Simulation summary

crystal & space group & system & theory & remark & result & measured \\
\hline
hafnium(IV) silicate & P-421m & - & PW91 & - & calculated minimum direct energy gap 3.205 eV & - \\
ordered PdGe0.5Si0.5 & Pmc21 & +3.6% shear strain between [001] and [100] & revPBE & - & near-Fermi-level density of states (DOS, window half-width ≈ 0.2 eV) 0.284 states/eV per atom & - \\
zinc pyroarsenate & C2/m & - & PW91 & - & calculated Eg 1.79 eV & - \\
PtNiCu2 & C2/m & at 3 GPa & WC & - & calculated Eg 0.00 eV & - \\
Li2NbSbO6 & R3 & - & DFT-LDA & - & calculated Eg 3.20 eV & - \\
alpha-ditin pyrophosphate & P21/c & +3% biaxial strain in the (001) plane & DFT (PBEsol) & - & atomic volume 16.0 Å^3/atom & unstrained Sn2P2O7 (P-1): volume 15.01 Å³/atom (93 K, diffraction) \\
W5Mo2N7 & P-6m2 & at 4 GPa & DFT (PBEsol) & - & atomic volume 10.0 Å^3/atom & - \\
VTi3Si2Ge2 & Pm & on the lattice of HfTi3Si2Ge2 & revPBE & - & near-Fermi-level density of states (DOS, window half-width ≈ 0.2 eV) 0.583 states/eV per atom & - \\
ordered W0.875Mo0.125 & C2/m & +1.5% biaxial strain in the (001) plane & DFT (PBE) & - & atomic volume 16.4 Å^3/atom & - \\
ordered PbSe0.5Te0.5 & R-3m & +0.5% biaxial strain in the (0001) plane & DFT (PBE) & - & E_strain 0.281 meV/atom; average in-plane stress (σxx + σyy)/2 (tensile > 0) 0.313 GPa & - \\
Li2AuBi & Fm-3m & - & DFT (PBE) & - & near-Fermi-level density of states (DOS, window half-width ≈ 0.2 eV) 0.332 states/eV per atom; ⟨vF⟩ 9.950 10⁵ m/s & - \\
c-boron nitride & - & at 3 GPa & MS2 & - & atomic volume 5.8 Å^3/atom & BN (F-43m) at ambient pressure: volume 5.91 Å³/atom (diffraction) \\
Li2WCr3O8 & Cmc21 & - & PBE+U & - & net spin moment 0.14 μ_B/atom & - \\
PtS2 & - & sheet & hybrid DFT (HSE06) & - & electron affinity 4.33 eV & - \\
Sb2STe2 & - & nanosheet, +1.2% biaxial strain in its plane & DFT (PBE) & - & electron effective mass 0.14 m0 & - \\
tetragonal barium dioxide & I4/mmm & -2% biaxial strain in the (110) plane & vdW-DF-cx & - & atomic volume 16.0 Å^3/atom & unstrained BaO2 (I4/mmm): volume 16.33 Å³/atom (diffraction) \\
Bi2Sb2S3Te3 & Cm & - & DFT-LDA & doubtful: the gap is so narrow that the bands may be crossed or inverted & calculated minimum direct energy gap 0.104 eV & - \\
GaCN2 & P63/mmc & - & DFT (PBEsol) & - & atomic volume 10.8 Å^3/atom & - \\
La2TiCoO6 & Fm-3m & - & DFT (r2SCAN) & - & atomic volume 12.0 Å^3/atom & - \\
TiCu & P-6m2 & at 3 GPa & DFT (r2SCAN) & - & atomic volume 13.9 Å^3/atom & TiCu (P4/mmm) at ambient pressure: volume 14.08 Å³/atom (diffraction) \\
HfTi2N3 & I4/mmm & - & PET-OMat-S (machine-learned potential) & - & atomic volume 10.4 Å^3/atom & - \\
HfNb3O8 & C2/m & - & DFT (PBEsol) & - & unit-cell edge length a 9.728 angstrom; lattice parameter b 6.045 angstrom; unit-cell parameter c 4.841 angstrom; calculated density 6.827 g/cc; mean nearest-neighbor separation 2.032 angstrom; conventional-cell β 90.73 ° & - \\
CuPt-ordered In2AsSb & R3m & +2.4% shear strain between [1-100] and [11-20] & PET-MAD-S 1.6 (machine-learned potential) & - & E_strain 1.129 meV/atom; shearing stress 0.524 GPa & - \\
Co4Hf4Ge7 & I4/mmm & +1% biaxial strain in the (001) plane, other dimensions held & PET-OMat-S (machine-learned potential) & - & E_strain 3.617 meV/atom; average in-plane stress (σxx + σyy)/2 (tensile > 0) 3.760 GPa & - \\
Na4BrCl3 & Pm-3m & +4.5% biaxial strain in the (001) plane, other dimensions held & DFT (PBE) & - & E_strain 12.47 meV/atom; average in-plane stress (σxx + σyy)/2 (tensile > 0) 1.864 GPa & - \\
SnSSe & C2/m & -2.25% uniaxial strain along [010] & HSE06@PBE & - & calculated minimum direct energy gap 1.690 eV & - \\
ordered Si0.5Sn0.5 & Pmma & -3% uniaxial strain along [010], other dimensions held & DFT (PBE) & - & E_strain 9.457 meV/atom; uniaxial stress (tension positive) -3.568 GPa & - \\
Al3B4N7 & Cm & at 8 GPa & r²SCAN+rVV10 & - & directionally averaged hole effective mass (harmonic mean) 1.056 m0 & - \\
cubic disilver oxide & Pn-3m & - & DFT (PBEsol) & without LO-TO splitting & highest-frequency Γ mode without LO–TO splitting 564 1/cm & highest zone-centre phonon 540 cm⁻¹ (powder, 300 K, far-infrared absorption) \\
B2NSb & Cmm2 & - & r²SCAN+D3(BJ) & - & calculated density 4.197 g/cc; mean nearest-neighbor separation 1.631 angstrom; unit-cell edge length a 2.945 angstrom; lattice parameter b 7.480 angstrom; unit-cell parameter c 5.653 angstrom; average nearest-neighbor distance at the 3-coordinate Sb site 2.101 angstrom & - \\
NaAgSe & Pmmm & at 15 GPa & PET-MAD-S 1.6 (machine-learned potential) & - & atomic volume 21.5 Å^3/atom & - \\
ordered KAgSe0.5Te0.5 & P4mm & - & HSE06@PBE & - & calculated Eg 1.44 eV & - \\